hybrid DFT (HSE06) run on Hf3Sc3CoSb2 (P-62m) finished: volume = 21.3 Å³ per atom
DFT-PBEsol run on cubic Ba2FeH6 (Fm-3m) finished: volume = 12.9 Å³ per atom
Stillinger-Weber (force field) run on monoclinic ordered Cd0.5Hg0.25Zn0.25S (Cm) finished: volume = 23.6 Å³ per atom
DFT-PBEsol run on rhombohedral ordered In0.5Al0.5P0.75Sb0.25 (R3m), under biaxial strain of -3% in the (11-20) plane finished: volume = 23.9 Å³ per atom
DFT-PBEsol run on rhombohedral In6GaN7 (R3), +2.4% [1-100] uniaxial strain finished: volume = 15.0 Å³ per atom
rev-vdW-DF2 run on trigonal NbV3Se6Te2 (P3m1) finished: volume = 21.8 Å³ per atom
DFT-PBEsol run on orthorhombic FeGa2 (Fddd) finished: volume = 12.7 Å³ per atom
MACE-MPA-0 (machine-learned potential) run on monoclinic LiCrO2 (C2/m), under biaxial strain of +1.5% in the (001) plane (remark: doubtful) finished: volume = 9.4 Å³ per atom [expt.: unstrained LiCrO2 (R-3m): volume 8.76 Å³/atom (diffraction)]
BEEF-vdW run on PbSi6CGe6 (Cm), +1% biaxial strain in the (001) plane finished: volume = 21.5 Å³ per atom
DFT (r2SCAN) run on rhombohedral HfZn3Ga3 (R-3m), under biaxial strain of -1.5% in the (0001) plane finished: volume = 17.3 Å³ per atom
DFT (r2SCAN) run on cubic Y4P3Bi (Pm-3m) finished: volume = 25.1 Å³ per atom
DFT (r2SCAN) run on rhombohedral CsIO3 (R3m), under biaxial strain of -2.4% in the (0001) plane finished: volume = 19.8 Å³ per atom [expt.: unstrained CsIO3 (R3m): volume 20.37 Å³/atom (296 K, diffraction)]